[MS-B86bl] Ag2GeTe3 (Imm2): density of states within about 0.2 eV of the Fermi level = 0.190 states/eV per atom
[DFT (PBEsol)] ordered Zr0.5Ti0.5B2 (Immm): density of states within about 0.2 eV of the Fermi level = 0.117 states/eV per atom, Drude plasma energy (mean over directions) = 4.008 eV, resistivity times mean free path, ρλ (mean over directions) = 22.62 10⁻¹⁶ Ω m²
[DFT (PBEsol)] BaSrAg2Zn2 (P-3m1): energy of formation = -0.23 eV per atom
[WC] ordered Sn0.25Si0.75 (Pmmn), uniaxial strain ε = -4.5% along [010]: volume = 23.0 Å³ per atom
[vdW-DF-cx] PtSn2Zr2S10 (P-3m1): volume = 21.4 Å³ per atom
[DFT (r2SCAN)] AlInNbHf (P4mm): volume = 19.0 Å³ per atom
[DFT (r2SCAN)] NbNiCuAl (P63mc): resistivity from phonons at 300 K (in the basal plane) = 73.48 μΩ cm, resistivity from phonons at 300 K (along c) = 80.03 μΩ cm, electron-phonon coupling constant λ = 0.457, electrons' mean free path at 300 K = 2.765 nm
[vdW-DF3-opt2] Ge6SiC (Pm): density of states within about 0.4 eV of the Fermi level = 0.155 states/eV per atom
[LDA+SOC] B2 ZnY: density of states within about 0.2 eV of the Fermi level = 1.186 states/eV per atom, mean Fermi velocity = 2.769 10⁵ m/s
[DFT-LDA] TiCoGe (P63/mmc): volume = 12.7 Å³ per atom
[PET-MAD-S 1.6 (machine-learned potential)] HgF2 (Pnma): volume = 13.0 Å³ per atom [experiment: HgF2 (Fm-3m): volume = 14.17 Å³/atom (diffraction)]
[PET-OMat-S (machine-learned potential)] ordered PbSe0.5Te0.5 (P4/nmm), biaxial ε_∥ = +2.4%, (001) plane: energy relative to the unstrained cell = 11.66 meV/atom, mean in-plane stress, positive in tension = 2.206 GPa